Computed values

## Be$_{4}$VNb$_{3}$B$_{4}$(0001) (#187)
DFT-r2SCAN results
surface formation energy: 3.8 J m⁻²

## TiBiSiO$_{5}$ (#19)
r²SCAN+U+rVV10 results
remark: the magnetic order is undecided
largest atom-resolved magnetic moment: 0.67 μ_B
J$_{s}$: 0.12 T
energy of the lowest non-ferromagnetic order relative to the ferromagnetic state: 0.0 meV per magnetic atom

## Y$_{13}$Gd$_{3}$O$_{23}$($\bar{3}$11) (#1)
DFT-r2SCAN results
surface formation energy: 1.0 J m⁻²

## Cr$_{2}$VB$_{4}$ (#71)
DFT-r2SCAN results
largest atom-resolved magnetic moment: 1.23 μ_B
J$_{s}$: 0.00 T
unsigned degree of spin polarisation at E$_{F}$: 0.00 %
energy of the lowest non-ferromagnetic order relative to the ferromagnetic state: -40.6 meV per magnetic atom

## AlScMg$_{3}$N$_{4}$ (#166)
DFT-r2SCAN results
ΔE$_{f}$: -1.3 eV atom⁻¹

## Hf12Re3Ir49 (I4/mmm)
DFT-r2SCAN results
density ρ: 20.89 g/cc
formation energy with respect to competing phases: -3 meV per atom
density of states at the Fermi level: 0.46 per eV per atom

## Ir$_{3}$NiCo$_{2}$(11$\bar{2}$0) (#189)
DFT-r2SCAN results
surface formation energy: 2.4 J m⁻²

## Rh$_{4}$Mn$_{3}$Hf(211) (#229)
DFT-r2SCAN results
surface formation energy: 2.3 J m⁻²

## Y11Sb5O28 (Pm)
DFT-r2SCAN results
formation energy with respect to competing phases: 18 meV per atom

## AlCuFr$_{2}$F$_{6}$ (#12)
HSEsol results
ΔE$_{f}$: -2.9 eV atom⁻¹

## Ta$_{3}$SiBi$_{2}$ (#5)
r²SCAN+rVV10 results
density ρ: 11.90 g/cc
formation energy with respect to competing phases: 102 meV per atom
cohesive energy per atom: 6.05 eV atom⁻¹
density of states at the Fermi level: 0.54 per eV per atom

## NbVS6 (Pm)
r²SCAN+rVV10 results
density ρ: 3.76 g/cc
formation energy with respect to competing phases: 29 meV per atom
cohesive energy per atom: 4.64 eV atom⁻¹

## PrAsSe (P4/nmm)
DFT-r2SCAN results
ΔE$_{f}$: -1.7 eV atom⁻¹

## AuCo$_{4}$Cu$_{5}$Ca$_{2}$Ge$_{4}$O$_{24}$ (#70)
DFT-r2SCAN results
atomic volume: 9 Å3/atom

## Fe$_{2}$NiSiO$_{6}$ (#61)
r²SCAN+U results
density ρ: 4.44 g/cc
formation energy with respect to competing phases: 55 meV per atom

## HfGaScO$_{5}$ (#62)
r²SCAN+rVV10 results
density ρ: 6.96 g/cc
formation energy with respect to competing phases: 58 meV per atom
cohesive energy per atom: 6.81 eV atom⁻¹

## Mn4Ge (I4/m), (100) surface
DFT-r2SCAN results
E$_{vac}$ − E$_{F}$: 3.6 eV

## ZnNiSb2S5 (Cm)
r²SCAN+rVV10 results
largest atom-resolved magnetic moment: 1.39 μ_B
J$_{s}$: 0.00 T
energy of the lowest non-ferromagnetic order relative to the ferromagnetic state: -51 meV per magnetic atom

## MoMgLa$_{2}$O$_{6}$ (#14)
DFT-r2SCAN results
ΔE$_{f}$: -3.1 eV atom⁻¹

## BiCu$_{2}$Pd (#143)
r²SCAN+rVV10 results
density ρ: 10.86 g/cc
formation energy with respect to competing phases: 25 meV per atom
cohesive energy per atom: 3.94 eV atom⁻¹
density of states at the Fermi level: 0.37 per eV per atom

## MoFeMgO$_{4}$ (#44)
DFT-HSE06 results
calculated band-gap energy: 1.8 eV

## RuIr2O6 (P42/mnm)
DFT-r2SCAN results
atomic volume: 11 Å3/atom

## BeSiB$_{2}$N$_{4}$ (#7)
DFT-r2SCAN results
B$_{0}$: 308 GPa

## Os$_{2}$NiO$_{6}$ (#136), transition: Néel
HSE06 fit to orders results
paramagnetic Curie temperature θ$_{p}$ by energy-mapping analysis with HSE06: -1486 K

## Sn$_{2}$O$_{4}$Se (#164)
r²SCAN+rVV10 results
ΔE$_{f}$: -1.3 eV atom⁻¹

## orthorhombic cesium tin bromide (#62)
DFT-r2SCAN results
calculated band-gap energy: 1.0 eV

## pyrochlore terbium ruthenate
r²SCAN+U results
B$_{0}$: 211 GPa

## Cd$_{19}$Hg$_{20}$Au$_{8}$Pd$_{14}$S$_{14}$ (#115)
r²SCAN+rVV10 results
net magnetic moment μ: 0.0 μ_B/atom

## cubic lithium iodide
r²SCAN+rVV10 results
atomic volume: 27 Å3/atom
lab value: volume 27.00 Å³/atom (diffraction)

## Ni$_{3}$Ti$_{3}$As (#1), without spin polarization
DFT-r2SCAN results
density ρ: 6.92 g/cc
cohesive energy per atom: 4.96 eV atom⁻¹
density of states at the Fermi level: 0.704 per eV per atom

## InCu$_{3}$ (#194), without spin polarization
DFT-r2SCAN results
density ρ: 9.17 g/cc
cohesive energy per atom: 3.53 eV atom⁻¹
density of states at the Fermi level: 0.311 per eV per atom

## Bi$_{4}$Al$_{4}$Sc (#11)
r²SCAN+rVV10 results
net magnetic moment μ: 0.0 μ_B/atom